Computed values

PET-OMAD-S+D3(BJ) (machine-learned potential) predicts that Cd4S3Se (P3m1) has a VRH shear modulus G of 14.54 GPa, a VRH Young's modulus of 40.49 GPa, a C11 of 83.69 GPa, a C12 of 56.41 GPa, a C13 of 47.17 GPa and a C33 of 94.83 GPa.

HSE06@PBE gives BN (P63/mmc) (+1% biaxial strain in the (0001) plane, other dimensions held) a computed Eg (direct) of 4.831 eV. In the lab, BN (hexagonal layered, P63/mmc) shows a smallest direct gap of 6.36 eV (film, 300 K, photocurrent excitation spectroscopy).

HSE06@PBE gives monoclinic NbO10Ta3 (Pm) (uniaxial strain ∥ [001]: +1.5%, transverse dimensions constant) a computed band gap of 3.75 eV.

PBEsol gives cubic potassium hexachlorotungstate(IV) (Fm-3m) (at a pressure of 1 GPa) an average volume per atom of 24.0 Å³ per atom.

vdW-DF predicts that tetragonal HZO (P-4m2) (remark: doubtful: it includes the strain energy of another functional's geometry) has an E_f of -3.69 eV per atom.

r²SCAN predicts that hexagonal close-packed ruthenium ((0001) plane strained biaxially by +2.25%) has a lowest ω_opt(Γ) (< 0 if imaginary) of 190.6 1/cm.

MACE-MPA-0 (machine-learned potential) gives spinel Ni3O4 (at a pressure of 8 GPa) an average volume per atom of 9.5 Å³ per atom.

PBEsol gives AlNZr2 MAX phase ((0001) plane strained biaxially by +2.4%) a strain along the (0001) plane normal of -1.670 %.

PBE+D4 predicts that α-sodium disulfide (P-62m) (uniaxial strain ∥ [1-100]: -3%, transverse dimensions constant) has a computed band gap of 0.66 eV.

PBE gives NaP2BiSe6 (P21) (+0.5% biaxial strain in the (001) plane) a largest Bi–ligand distance in the first coordination shell of 3.211 Å and a strain along the (001) plane normal of -0.472 %.

PBE predicts that G-phase Ge7Nb6Ni16 has an E_f of -0.37 eV per atom.

r²SCAN predicts that InBP2 (P3m1) (+3% uniaxial strain along [0001]) has a strain averaged over the two transverse directions of -0.689 %.

r²SCAN gives tetragonal MoO6Te (P4mm) (at the lattice parameters of WMoO6) (remark: without LO-TO splitting) a highest-frequency Γ mode without LO–TO splitting of 982 1/cm.

r²SCAN predicts that monoclinic AlGaIn2O6 (Cm) ((001) plane strained biaxially by +2%) has a largest In–ligand distance in the first coordination shell of 2.282 Å and a strain along the (001) plane normal of -1.664 %.

PBE gives tetragonal Co5NiTa2Ti2 (P4/mmm) an average volume per atom of 13.2 Å³ per atom.

PET-OMat-S (machine-learned potential) gives TiCrN2 (Fd-3m) a K0 of 226 GPa.

PBEsol+D3 predicts that Ga4NPAs2 (Pmm2) has a near-Fermi-level density of states (DOS, window half-width ≈ 0.2 eV) of 0.192 states/eV per atom.

PET-MAD-S 1.6 (machine-learned potential) predicts that NaSr2SiBr (P4mm) has an E_f of -0.82 eV per atom.

rev-vdW-DF2 gives hexagonal NbTe4W (P-6m2) an E_f of -0.24 eV per atom.

B3LYP gives monoclinic GeSi2 (Cm) (+1.6% axial strain in the [010] direction) (remark: doubtful: the step to a band edge, which was taken from another method's bands, may not hold here) a computed Eg (direct) of 1.448 eV.

AM05 predicts that wurtzite InSb (P63mc) (+2% biaxial strain in the (0001) plane) has a lowest ω_opt(Γ) (< 0 if imaginary) of 31.98 1/cm.

PBEsol predicts that cubic cesium hexafluorostannate (Fm-3m) (at a pressure of 5 GPa) has a lowest ω_opt(Γ) (< 0 if imaginary) of 82.73 1/cm, an orientationally averaged electronic relative permittivity εr,∞ of 2.405, a zero-frequency electronic refractive index (directional average) of 1.551 and a ne − no of 0.000.

PBE gives NiSi2 (Fm-3m) (+2.4% uniaxial strain along [001], other dimensions held) (remark: without LO-TO splitting) a highest-frequency Γ mode without LO–TO splitting of 305 1/cm.

r²SCAN gives tetragonal AlInSb2 (P-4m2) (+0.8% axial strain in the [001] direction) a lowest ω_opt(Γ) (< 0 if imaginary) of 53.82 1/cm.